DFT results

## Cu2GeSe3 [#9]
r2SCAN results
volume: 22 Å³/atom
experiment: volume 21.48 Å³/atom (293 K, diffraction)

## spiroffite-type Co2Te3O8
r2SCAN+U results
volume: 15 Å³/atom

## SrCuTeF [#129]
r2SCAN+rVV10 results
volume: 20 Å³/atom

## Ag2CdGeTe2S2 [#5]
r2SCAN results
volume: 27 Å³/atom

## GeS [#36]
r2SCAN+rVV10 results
volume: 21 Å³/atom
experiment: GeS (Pnma): volume 20.54 Å³/atom (diffraction)

## Fe4Si [#87]
r2SCAN results
volume: 12 Å³/atom

## BaTh3As4 [#194]
r2SCAN+rVV10 results
volume: 29 Å³/atom

## CsHoZnTe3 [#63]
r2SCAN results
volume: 37 Å³/atom
experiment: volume 35.31 Å³/atom (153 K, diffraction)

## Ba8Ti3Nb4O24 [#164]
r2SCANh results
volume: 14 Å³/atom

## TiNbGa [#194]
r2SCAN results
volume: 16 Å³/atom

## Pd5Te6 [#12]
r2SCAN+rVV10 results
volume: 23 Å³/atom

## Hg4TeSe3 [P-43m]
r2SCAN+rVV10 results
volume: 30 Å³/atom

## CdSnSbP [#9]
r2SCAN+rVV10 results
volume: 29 Å³/atom

## Zr8C5 [#166], no spin
r2SCAN results
volume: 16 Å³/atom

## Chevrel-phase PbMo6S8
r2SCAN results
volume: 19 Å³/atom
experiment: volume 18.63 Å³/atom (diffraction)

## LiPbP3O9 [#2]
r2SCAN+rVV10 results
volume: 12 Å³/atom
experiment: volume 12.63 Å³/atom (diffraction)